DFT results

| Crystal | Symmetry | Case | Functional | V/N [Å^3/atom] | experimental value |
|---|---|---|---|---|---|
| In6NP2As3 | P3m1 | -2% biaxial strain in the (0001) plane | PET-OMAD-S (machine-learned potential) | 24.4 | - |
| Ca₂CoPtN₂ | #47 | - | r2SCAN | 15.6 | - |
| LaCuAl₃ | #107 | - | r2SCAN+SOC | 19.6 | - |
| aluminum niobate | #65 | uniaxial [100] strain of +1.5% | SCAN+rVV10 | 10.3 | - |
| MgZn₂F₆ | #162 | at 4 gigapascals | SevenNet-l3i5+D3(BJ) (machine-learned potential) | 11.0 | - |
| β-MoSi2 | P6222 | - | MS0 | 13.3 | MoSi2 (I4/mmm): volume 13.42 Å³/atom (diffraction) |
| 27R-silicon carbide | - | uniaxial [0001] strain of +2% | r2SCAN | 10.5 | unstrained SiC (27-layer polytype, R3m): volume 10.34 Å³/atom (diffraction) |
| cesium strontium fluoride | #167 | - | r2SCAN+SOC | 21.4 | - |
| cuprous oxide | #224 | - | r2SCAN+D3(BJ)-ATM | 12.6 | volume 12.96 Å³/atom (diffraction) |
| In₃Al₂P₄Sb | #160 | biaxial ε∥ = +4.5%, (0001) plane | GFN1-xTB (tight binding) | 26.0 | - |
| MoRh₂ | #71 | - | MACE-MPA-0 (machine-learned potential) | 14.6 | - |
| La₂PtPdP₂ | #187 | biaxial ε∥ = -1%, (0001) plane | PET-OMat-S (machine-learned potential) | 21.0 | - |
| Sc2InN3 | P-3m1 | - | LDA | 11.3 | - |
| BaCu2GeS3Se | P1 | -2% biaxial strain in the (100) plane | r2SCAN+D3(BJ) | 22.1 | - |
| BaSc₂AgZn | #107 | - | HSE06 | 27.8 | - |
| LaFe2Ge2 | I4/mmm | - | PBEsol | 16.7 | - |
| HfNbSiN | #160 | - | LDA | 13.9 | - |
| cadmium diarsenide | #98 | uniaxial [110] strain of -2.4% | r2SCAN | 25.1 | - |
| copper gallium diselenide | #156 | - | MS2 | 22.0 | CuGaSe2 (I-42d): volume 21.76 Å³/atom (293 K, diffraction) |
| Zr₃TaC₂N₂ | #166 | - | PET-OMat-S (machine-learned potential) | 12.1 | - |
| MnAlF₅ | #71 | - | r2SCAN | 12.2 | MnAlF5 (Cmcm): volume 12.03 Å³/atom (diffraction) |
| Sn₄SiGe₅ | #160 | at 0.5 gigapascals | r2SCAN | 27.1 | - |
| YGa₂Ge₂ | #139 | - | PET-OMAD-S (machine-learned potential) | 20.0 | - |
| Sn3Ge4C | P3m1 | at 1.5 GPa | r2SCAN+D3(BJ) | 23.2 | - |